## Na₆GeTe in Pmmm
DFT-PBEsol results
volume per atom: 37.4 Å³ per atom

## ZrTi₂N₃ in P3̄m1
SCAN results
volume per atom: 10.3 Å³ per atom

## WTiS₃Se in P3m1
GFN1-xTB (tight binding) results
remark: doubtful: it relaxed to a cell whose proportions differ from the given one's by over 8%
volume per atom: 17.1 Å³ per atom

## Sn₂Pb₃Si₃ in R3m
DFT-PBEsol results
volume per atom: 32.5 Å³ per atom

## Al₃Ga₂P₃As₂ in R3m
DFT-PBEsol results
volume per atom: 21.3 Å³ per atom

## hexagonal H₄NF
CHGNet 0.3.0+D3(BJ) (machine-learned potential) results
volume per atom: 10.0 Å³ per atom
observed: volume = 10.17 Å³/atom (diffraction)

## α-quartz germanium dioxide
SevenNet-0 (machine-learned potential) results
volume per atom: 14.3 Å³ per atom
observed: volume = 13.53 Å³/atom (diffraction)

## LaScY2O6 in P3m1
DFT-PBE results
volume per atom: 13.8 Å³ per atom